Computed values

Calculations on orthorhombic BaTiO3 with DFT-PBEsol yield a calculated smallest direct gap of 2.475 eV. In experiments on BaTiO3 (tetragonal, P4mm), the smallest direct gap is 3.05 eV (single crystal, 298 K, from k^2 extrapolation, optical absorption edge).
With DFT-PBEsol, we obtain for HfTi2ZrO8 (Pmm2, no. 25) a calculated smallest direct gap of 2.200 eV.
With DFT-HSE06, we obtain for SrSnHfTiO6 (F-43m, no. 216) a calculated smallest direct gap of 4.110 eV.
Calculations on hexagonal diamond Si (P63/mmc, no. 194) ((0001) in-plane biaxial strain of -2.25%, no out-of-plane cell relaxation) with HSE06@PBE yield a calculated smallest direct gap of 2.051 eV. Experiment gives unstrained Si (Fd-3m) a smallest direct gap of 3.4 eV (300 K).
With r2SCAN+rVV10, we obtain for InGa3S4 (P3m1, no. 156) (-1% biaxial strain parallel to (0001)) a calculated smallest direct gap of 2.023 eV.
Calculations on BeCd2ZnSe4 (Pm) (+1.5% biaxial strain in the (100) plane) with DFT-PBEsol yield a calculated smallest direct gap of 0.871 eV.
With HSE06@PBE, we obtain for GaAl7N8 (Pmm2, no. 25) a calculated smallest direct gap of 4.542 eV.
With rVV10+U, we obtain for NaLaTi2O6 (P4/mmm, no. 123) a calculated smallest direct gap of 2.831 eV.
With vdW-DF-cx, we obtain for MgZnO2 (P3m1) (at 3 GPa) a calculated smallest direct gap of 1.899 eV. Measurements on MgZnO2 (alloy, P63mc) find a band gap of 4.5 eV (film).
With DFT-HSE06, we obtain for Cd4MgSe5 (I-4m2, no. 119) a calculated smallest direct gap of 1.847 eV.
With AM05, we obtain for ZrSiO4 (F-43m) a calculated smallest direct gap of 5.199 eV.
With PBE0, we obtain for portlandite (CaH2O2) ((0001) in-plane biaxial strain of +1.5%, no out-of-plane cell relaxation) a calculated smallest direct gap of 6.602 eV.
With HSE06@PBE, we obtain for Li2TaNbO6 (Pmm2, no. 25) a calculated smallest direct gap of 4.467 eV.
With HSE06@PBE, we obtain for elpasolite Cs2NaLaCl6 a calculated smallest direct gap of 6.700 eV.
Calculations on berndtite (SnS2) (P-3m1, no. 164) (uniaxial strain ε = +0.5% along [1-100]) with DFT (LDA) yield a calculated smallest direct gap of 1.414 eV. Measurements on unstrained SnS2 (P-3m1) find a smallest direct gap of 2.88 eV (optical measurement).
Calculations on Cs3ZnCl5 (I4/mcm, no. 140) (uniaxial strain ε = +1.5% along [110]) with DFT-PBEsol yield a calculated smallest direct gap of 4.365 eV.
Calculations on Sr2ZrSnO6 (I4/m, no. 87) with DFT-r2SCAN yield a calculated smallest direct gap of 4.510 eV.
Calculations on In6P3As2Sb (P-4m2) (at 4 GPa) with PW91 yield a calculated smallest direct gap of 0.172 eV.
Calculations on Ga3AlAs4 (P-4m2, no. 115) with RPBE yield a calculated smallest direct gap of 0.947 eV. Measurements on Ga0.75Al0.25As (alloy, F-43m) find a band gap of 1.81 eV (film, 300 K, direct, reflectivity).
Calculations on Sr3HfTi2O9 (P4/mmm, no. 123) (pressure: 8 GPa) with DFT-PBE yield a calculated smallest direct gap of 2.064 eV.
Calculations on K2TlSbBr6 (Fm-3m) with SCAN yield a calculated smallest direct gap of 0.935 eV.
Calculations on Cs2Au2I3Cl3 (Fmm2, no. 42) (uniaxial strain ε = +2.4% along [001]) with DFT-PBEsol yield a calculated smallest direct gap of 0.610 eV.
With GW (G₀W₀@PBEsol), we obtain for cubic SrTiO3 (Pm-3m, no. 221) (at the lattice parameters of BaTiO3) a calculated smallest direct gap of 3.458 eV. Experimentally, unstrained SrTiO3 (cubic perovskite, Pm-3m) has a smallest direct gap of 3.75 eV (Γ-Γ).
Calculations on Na4BN2Cl (P4/mmm, no. 123) with HSE06@PBE yield a calculated smallest direct gap of 2.082 eV.
Calculations on HfSiO4 (P-4m2) (at 5 GPa) with MS2 yield a calculated smallest direct gap of 2.756 eV.
With HSE06@PBE, we obtain for HfO2 (Pca21, no. 29) (uniaxial strain ε = -1% along [100]) a calculated smallest direct gap of 6.593 eV. In experiments on unstrained HfO2 (monoclinic, P21/c), the smallest direct gap is 5.61 eV (powder, 300 K, diffuse reflectance).
Calculations on Ga5AlP3As3 (Pmm2, no. 25) (+2% strain along [001], no Poisson relaxation) with revPBE yield a calculated smallest direct gap of 1.273 eV.
With DFT (LDA), we obtain for CdCl2 (R-3m, no. 166) (uniaxial strain ε = +0.75% along [1-100]) a calculated smallest direct gap of 3.263 eV. In the lab, unstrained CdCl2 (R-3m) shows a band gap of 6.4 eV (single crystal, near-normal-incidence reflectance).
With PW91, we obtain for ScInAl4N6 (Cm, no. 8) ((010) in-plane biaxial strain of +1.5%, no out-of-plane cell relaxation) a calculated smallest direct gap of 2.851 eV.
Calculations on ScInGa2O6 (R3, no. 146) with DFT-PBE yield a calculated smallest direct gap of 3.006 eV.
With rSCAN, we obtain for hexagonal CdTe a calculated smallest direct gap of 1.059 eV. In experiments on CdTe (wurtzite, P63mc), the band gap is 1.53 eV (nanostructure, micro-photoluminescence).
With DFT-PBE, we obtain for 4H-SiC (P63mc) (-0.8% biaxial strain in the (11-20) plane) a calculated smallest direct gap of 3.349 eV. In experiments on unstrained SiC (cubic, F-43m), the smallest direct gap is 6.0 eV (300 K).